Computed values

rev-vdW-DF2 run on Ti3ReS8 (P-6m2), at 0.5 GPa finished: lattice parameter a = 3.292 Å, length of lattice vector c = 23.50 Å, density = 4.413 g/cc, mean nearest-neighbour distance = 2.421 Å
PBE+D3(BJ) run on CdSn2ZnO4 (P4mm) finished: lattice parameter a = 3.991 Å, length of lattice vector c = 16.25 Å, density = 6.147 g/cc, mean nearest-neighbour distance = 2.173 Å, minimum first-shell coordination distance d_min of Cd = 2.177 Å, longest Cd–X distance (X = first-shell neighbor) = 2.185 Å
GGA-PBEsol run on ordered AlAs0.5Sb0.5 (P3m1) finished: lattice parameter a = 4.177 Å, length of lattice vector c = 6.889 Å, density = 3.999 g/cc, mean nearest-neighbour distance = 2.521 Å
rev-vdW-DF2 run on 2H-molybdenum(IV) telluride (P6_3/mmc), -0.75% biaxial strain in the (0001) plane finished: lattice parameter a = 3.508 Å, length of lattice vector c = 14.12 Å, density = 7.752 g/cc, mean nearest-neighbour distance = 2.727 Å, minimum first-shell coordination distance d_min of Mo = 2.727 Å, longest Mo–X distance (X = first-shell neighbor) = 2.727 Å; vs experimental value: unstrained MoTe2 (hexagonal, P63/mmc): a = 3.52, c = 13.97 Å, density 7.7 g/cm³ (298 K)
GGA-PBEsol run on palladium ditelluride (PdTe2) (P-3m1), +2% uniaxial strain along [1-100] finished: lattice parameter a = 4.087 Å, length of lattice vector c = 5.058 Å, density = 8.330 g/cc, mean nearest-neighbour distance = 2.696 Å, minimum first-shell coordination distance d_min of Pd = 2.696 Å, longest Pd–X distance (X = first-shell neighbor) = 2.707 Å; vs experimental value: unstrained PdTe2 (CdI2 type, P-3m1): density 8.29 g/cm³ (polycrystal); unstrained PdTe2 (merenskyite, P-3m1): a = 4.037, c = 5.132 Å
r²SCAN run on AuAg7InSn (Pm), +0.8% uniaxial strain along [001] finished: lattice parameter a = 5.095 Å, b lattice parameter = 3.132 Å, length of lattice vector c = 11.96 Å, density = 10.39 g/cc, mean nearest-neighbour distance = 2.888 Å, minimum first-shell coordination distance d_min of In = 2.981 Å
PBE+U run on Rb2EuNb2O7 (I4/mmm) finished: lattice parameter a = 4.067 Å, length of lattice vector c = 22.83 Å
GGA-PBE run on Ge7S2Se5 (R-3m) finished: lattice parameter a = 3.959 Å, length of lattice vector c = 67.86 Å, density = 5.232 g/cc, mean nearest-neighbour distance = 2.788 Å
GGA-PBE run on AgCuCl2 (P3m1), +2.4% biaxial strain in the (0001) plane finished: lattice parameter a = 4.040 Å, length of lattice vector c = 6.759 Å, density = 4.210 g/cc, mean nearest-neighbour distance = 2.422 Å, minimum first-shell coordination distance d_min of Ag = 2.579 Å, longest Ag–X distance (X = first-shell neighbor) = 2.619 Å
GGA-PBEsol run on W2MoS6, nanosheet finished: lattice parameter a = 3.144 Å, b lattice parameter = 16.34 Å, mean nearest-neighbour distance = 2.395 Å, separation of the outermost nuclei along the surface normal = 3.135 Å, minimum first-shell coordination distance d_min of S = 2.391 Å, longest S–X distance (X = first-shell neighbor) = 2.401 Å
r²SCAN run on chromium orthoniobate (CrNbO4) (I-4m2), -0.5% biaxial strain in the (110) plane finished: lattice parameter a = 3.900 Å, length of lattice vector c = 9.418 Å, density = 4.844 g/cc, mean nearest-neighbour distance = 1.977 Å, minimum first-shell coordination distance d_min of O = 1.970 Å, longest O–X distance (X = first-shell neighbor) = 1.999 Å
r2SCAN+D3(BJ) run on BiSb3SeTe5 (Cm), -3% biaxial strain in the (001) plane finished: lattice parameter a = 7.164 Å, b lattice parameter = 4.137 Å, length of lattice vector c = 21.29 Å, density = 6.841 g/cc, mean nearest-neighbour distance = 2.993 Å, minimum first-shell coordination distance d_min of Te = 2.961 Å
GGA-PBE run on Ca2Si3C (R32), -2.4% uniaxial strain along [1-100] finished: lattice parameter a = 8.235 Å, length of lattice vector c = 10.71 Å, density = 2.747 g/cc, mean nearest-neighbour distance = 2.298 Å, minimum first-shell coordination distance d_min of Si = 1.958 Å, longest Si–X distance (X = first-shell neighbor) = 1.965 Å
r²SCAN run on RuGe2 (Cmce) finished: lattice parameter a = 11.82 Å, b lattice parameter = 5.724 Å, length of lattice vector c = 5.731 Å, density = 8.437 g/cc, mean nearest-neighbour distance = 2.528 Å, minimum first-shell coordination distance d_min of Ge = 2.468 Å
GGA-PBE run on Tm6Mn6As17 (I-43m) finished: lattice parameter a = 10.56 Å
rev-vdW-DF2 run on ScGe2SbTe5 (P3m1), +2.4% uniaxial strain along [11-20] finished: lattice parameter a = 4.222 Å, length of lattice vector c = 16.94 Å, density = 5.947 g/cc, mean nearest-neighbour distance = 2.918 Å, minimum first-shell coordination distance d_min of Te = 2.885 Å, longest Te–X distance (X = first-shell neighbor) = 3.275 Å
GGA-PBE run on tetragonal zirconium(IV) oxide, -0.5% uniaxial strain along [001] finished: lattice parameter a = 3.613 Å, length of lattice vector c = 5.240 Å, density = 5.984 g/cc, mean nearest-neighbour distance = 2.073 Å, minimum first-shell coordination distance d_min of O = 2.073 Å, longest O–X distance (X = first-shell neighbor) = 2.073 Å; vs experimental value: unstrained ZrO2 (P42/nmc): a = 3.596, c = 5.177 Å (diffraction); unstrained ZrO2 (tetragonal, P42/nmc): density 6.1 g/cm³ (theoretical density)
GGA-PBE run on Mo4CoNi (R-3m), at 1.5 GPa finished: lattice parameter a = 4.345 Å, length of lattice vector c = 16.99 Å, density = 8.993 g/cc, mean nearest-neighbour distance = 2.332 Å, minimum first-shell coordination distance d_min of Mo = 2.306 Å, longest Mo–X distance (X = first-shell neighbor) = 2.720 Å
PBE+D3(BJ) run on TaMoS2Te2 (P3m1), at 2 GPa finished: lattice parameter a = 3.363 Å, length of lattice vector c = 12.49 Å, density = 8.092 g/cc, mean nearest-neighbour distance = 2.535 Å, minimum first-shell coordination distance d_min of Te = 2.712 Å, longest Te–X distance (X = first-shell neighbor) = 2.769 Å
GGA-PBEsol run on ordered Cd0.25Zn0.75O (P3m1), +1.5% biaxial strain in the (0001) plane finished: lattice parameter a = 3.343 Å, length of lattice vector c = 10.72 Å, density = 5.960 g/cc, mean nearest-neighbour distance = 1.992 Å, minimum first-shell coordination distance d_min of Cd = 2.145 Å, longest Cd–X distance (X = first-shell neighbor) = 2.212 Å
DFT-LDA run on HfTi3Si4 (Pmn21), -1.5% biaxial strain in the (001) plane finished: lattice parameter a = 3.572 Å, b lattice parameter = 12.80 Å, length of lattice vector c = 5.035 Å, density = 6.269 g/cc, mean nearest-neighbour distance = 2.451 Å, minimum first-shell coordination distance d_min of Si = 2.366 Å
r²SCAN run on Ir2Pt2GeSi3 (Pm), +2% biaxial strain in the (001) plane finished: lattice parameter a = 5.605 Å, b lattice parameter = 3.646 Å, length of lattice vector c = 6.010 Å, density = 12.60 g/cc, mean nearest-neighbour distance = 2.415 Å, minimum first-shell coordination distance d_min of Ir = 2.393 Å
GGA-PBE run on Sc3In2Al3N8 (Cm), +0.75% biaxial strain in the (010) plane finished: lattice parameter a = 9.886 Å, b lattice parameter = 4.452 Å, length of lattice vector c = 8.939 Å, density = 5.279 g/cc, mean nearest-neighbour distance = 2.101 Å, minimum first-shell coordination distance d_min of In = 2.232 Å
PBE+D3(BJ) run on palladium disulfide (PdS2) (Pbca), -1% biaxial strain in the (001) plane finished: lattice parameter a = 5.455 Å, b lattice parameter = 5.520 Å, length of lattice vector c = 7.261 Å, density = 5.180 g/cc, mean nearest-neighbour distance = 2.160 Å, minimum first-shell coordination distance d_min of Pd = 2.321 Å; vs experimental value: PdS2 (Pbca): a = 5.46, b = 5.541, c = 7.531 Å (powder, on the paper's own axes); unstrained PdS2 (Pbca): density 4.75 g/cm³
rVV10 run on Pb2ZnF6 (I4/mmm), at 7.5 GPa finished: lattice parameter a = 3.961 Å, length of lattice vector c = 14.99 Å, density = 8.382 g/cc, mean nearest-neighbour distance = 2.197 Å, minimum first-shell coordination distance d_min of Zn = 1.981 Å, longest Zn–X distance (X = first-shell neighbor) = 1.982 Å
r²SCAN run on GaScAl2O6 (Imm2) finished: lattice parameter a = 5.175 Å, b lattice parameter = 7.416 Å, length of lattice vector c = 4.861 Å, density = 4.712 g/cc, mean nearest-neighbour distance = 1.879 Å
GGA-PBEsol run on Ba2TiSnO6 (P4/mmm), -0.5% biaxial strain in the (001) plane finished: lattice parameter a = 4.047 Å, length of lattice vector c = 8.124 Å, density = 6.704 g/cc, mean nearest-neighbour distance = 2.162 Å, minimum first-shell coordination distance d_min of Sn = 2.024 Å, longest Sn–X distance (X = first-shell neighbor) = 2.109 Å
GGA-PBEsol run on ilmenite-type calcium metastannate, at 6 GPa finished: lattice parameter a = 5.458 Å, length of lattice vector c = 14.90 Å, density = 5.359 g/cc, mean nearest-neighbour distance = 2.082 Å, minimum first-shell coordination distance d_min of O = 2.042 Å, longest O–X distance (X = first-shell neighbor) = 2.397 Å; vs experimental value: CaSnO3 (R-3) at ambient pressure: a = 5.487, c = 15.287 Å (diffraction); CaSnO3 (perovskite type, Pnma) at ambient pressure: density 5.572 g/cm³ (X-ray cell volume)
GGA-PBE run on Nb6AsP5 (Cm), +1% uniaxial strain along [001] finished: lattice parameter a = 11.95 Å, b lattice parameter = 3.357 Å, length of lattice vector c = 10.18 Å, density = 6.681 g/cc, mean nearest-neighbour distance = 2.545 Å, minimum first-shell coordination distance d_min of As = 2.602 Å
GGA-PBEsol run on MnPt2CoB2 (Cm), +3.6% biaxial strain in the (001) plane finished: lattice parameter a = 7.770 Å, b lattice parameter = 4.676 Å, length of lattice vector c = 5.287 Å, density = 13.32 g/cc, mean nearest-neighbour distance = 2.150 Å, minimum first-shell coordination distance d_min of B = 1.966 Å
GGA-PBE run on ordered AgCl0.5Br0.5 (Imma) finished: lattice parameter a = 8.103 Å, b lattice parameter = 11.47 Å, length of lattice vector c = 8.089 Å, density = 5.848 g/cc, mean nearest-neighbour distance = 2.846 Å, minimum first-shell coordination distance d_min of Ag = 2.825 Å
GGA-PBE run on SrGaGeH (P3m1) finished: lattice parameter a = 4.262 Å, length of lattice vector c = 5.029 Å, density = 4.848 g/cc